With HISS, we obtain for FeCoPt₂Ni₄ intermetallic in No. 21 a computed band gap of 0.00 eV.

Experiment gives unstrained MgSiP2 (chalcopyrite, I-42d) a band gap of 2.34 eV (UV-vis-NIR transmittance). With mTASK, we obtain for chalcopyrite MgSiP₂ (-1.5% uniaxial strain along [001]) a computed band gap of 2.38 eV.

As measured, unstrained SnO2 (P42/mnm) has a volume of 11.92 Å³/atom (diffraction). Calculations on the tin oxide SnO₂ in No. 61 (+1.5% biaxial strain in the (001) plane) with SevenNet-l3i5 (machine-learned potential) yield a volume of 11.6 Å³ per atom.

With PBEsol+D3(BJ), we obtain for AlB2P2Sb in P3m1 a computed smallest direct gap of 0.659 eV.

As measured, unstrained Mg3N2 (Ia-3) has a band gap of 2.8 eV. Calculations on the magnesium nitride Mg₃N₂ in No. 167 (-1% uniaxial strain along [0001]) with r²SCAN yield a computed band gap of 1.87 eV.

Calculations on AuSn2Sb in R-3m (+3% biaxial strain in the (0001) plane) with SCAN+rVV10 yield a volume of 25.4 Å³ per atom.

With HSE06, we obtain for Te in No. 148 (at 1.5 GPa) a lowest optical phonon at the zone centre (negative if imaginary) of 66.41 cm⁻¹.

Experimentally, NiO (Fm-3m) has a volume of 9.11 Å³/atom (diffraction). Calculations on the nickel oxide NiO in No. 131 with TM yield a volume of 9.8 Å³ per atom.

With PET-MAD-S 1.6 (machine-learned potential), we obtain for Sn₂CdPbTe₃Se in No. 47 an elastic Debye temperature of 191.7 K.

With PBEsol, we obtain for fluorite-type Al₂Pt in No. 225 (+1.12% shear strain between [001] and [110]) (remark: without LO-TO splitting) a highest zone-center phonon of 298 cm⁻¹.

Calculations on the barium lead oxide BaPbO₃ in No. 148 with r²SCAN yield a lowest optical phonon at the zone centre (negative if imaginary) of 93.15 cm⁻¹, a mean electronic relative permittivity of 4.477, a long-wavelength refractive index (mean over directions) of 2.116 and a birefringence (extraordinary less ordinary index) of -0.171.

Calculations on Au₃La₃SbP₂H₃ in No. 146 with PBEsol yield a volume of 18.1 Å³ per atom.

With HSE06, we obtain for the indium telluride In₂Te in No. 63 (-1% biaxial strain in the (100) plane) a density of states within about 0.2 eV of the Fermi level of 0.302 states/eV per atom, an energy relative to the unstrained cell of 0.956 meV/atom and a mean in-plane stress, positive in tension of -0.480 GPa.

With r2SCAN+D4, we obtain for BeHgZnS3 in Imm2 (+1.5% biaxial strain in the (100) plane) a volume of 19.7 Å³ per atom.

Calculations on ordered Cd₀.₅Hg₀.₅S in No. 115 (at 8 GPa) with HSE06 yield a computed smallest direct gap of 1.342 eV.

With SCAN, we obtain for the niobium tungsten molybdenum carbide NbW₂Mo₂C₅ in No. 156 a formation energy of -0.15 eV per atom.

Measurements on unstrained TiPbO3 (P4mm) find a volume of 12.67 Å³/atom (158 K, diffraction). Calculations on tetragonal TiPbO₃ (+2% biaxial strain in the (110) plane) with PBEsol yield a volume of 13.1 Å³ per atom.

Calculations on the magnesium yttrium copper silicide MgYCu₂Si₂ in No. 164 with PBEsol yield a lowest optical phonon at the zone centre (negative if imaginary) of 96.50 cm⁻¹, a resistivity from phonons at 300 K (in the basal plane) of 21.64 μΩ cm, a resistivity from phonons at 300 K (along c) of 20.86 μΩ cm, an electron-phonon coupling constant λ of 0.428 and an electrons' mean free path at 300 K of 7.571 nm.

With r²SCAN, we obtain for Ga2Al3N5 in I4/mmm (+3.6% shear strain between [110] and [001]) a lowest optical phonon at the zone centre (negative if imaginary) of 146.1 cm⁻¹, a mean lattice thermal conductivity at 300 K of 23.32 W/(m K), a lattice thermal conductivity across the c axis at 300 K of 25.91 W/(m K) and a mean lattice thermal conductivity at 300 K with a single isotope of each element of 23.47 W/(m K).

With PET-MAD-S 1.6 (machine-learned potential), we obtain for Sr₂YLaIr intermetallic in No. 123 a formation energy of -0.03 eV per atom.

With MACE-MPA-0 (machine-learned potential), we obtain for TiRhCu in C2/c (+3% biaxial strain in the (010) plane) (remark: without LO-TO splitting) a highest zone-center phonon of 242 cm⁻¹.

Calculations on the cesium beryllium antimonide Cs₄BeSb₂ in No. 166 with r2SCAN0 yield a computed band gap of 2.40 eV.

With PET-MAD-S 1.6 (machine-learned potential), we obtain for Mg₂Hg₂Se₃Te in No. 115 (-1.6% biaxial strain in the (100) plane) (remark: without LO-TO splitting) a highest zone-center phonon of 297 cm⁻¹.

Calculations on Ca2MgN2 in Cc with r2SCAN+D4 yield a static dielectric constant of 15.9.